Computed values

DFT (PBEsol) run on Al2NbRu3 (P4/mmm) (remark: without LO-TO splitting) finished: highest phonon wavenumber at q = 0 (without LO–TO splitting) = 371 cm^-1
DFT (PBE) run on CaZn2O3 (I4/mmm) (remark: doubtful: it includes the strain energy of another functional's geometry) finished: enthalpy of formation = -1.80 eV/atom
HSE06@PBE run on MgBe2N2 (P-3m1), under 3 GPa finished: theoretical VBM–CBM gap = 5.48 eV
rSCAN run on cubic perovskite cesium cadmium fluoride (Pm-3m), under biaxial strain of +2% in the (001) plane finished: E_strain = 4.327 meV atom⁻¹, mean biaxial stress (tension positive) = 2.356 GPa
r2SCAN meta-GGA run on K2Te (Fm-3m), -1% uniaxial strain along [001] finished: atomic volume = 45.5 Å³/atom [experiment: unstrained K2Te (Fm-3m): volume = 45.15 Å³/atom (diffraction)]
DFT (PBEsol) run on TiRhIrAl (P4mm) finished: N(E) within ~0.2 eV of E_F = 0.790 states/eV per atom, Fermi velocity averaged over the Fermi surface = 3.064 10⁵ m/s, Drude plasma energy ħω_p averaged over directions = 4.307 eV, intraband plasma frequency ω_p (E ∥ ab) = 5.054 eV, ω_p ∥ c = 2.136 eV, orientation-averaged ρλ product = 10.25 10⁻¹⁶ Ω m²
DFT-LDA run on CdZrO3 (R-3) finished: atomic volume = 12.7 Å³/atom
DFT (PBEsol) run on Mo2RhPt (P4mm), on the lattice of Ru2RhPt finished: N(E) within ~0.2 eV of E_F = 0.573 states/eV per atom, Fermi velocity averaged over the Fermi surface = 5.337 10⁵ m/s, Drude plasma energy ħω_p averaged over directions = 6.240 eV, intraband plasma frequency ω_p (E ∥ ab) = 6.926 eV, ω_p ∥ c = 4.569 eV, orientation-averaged ρλ product = 8.489 10⁻¹⁶ Ω m²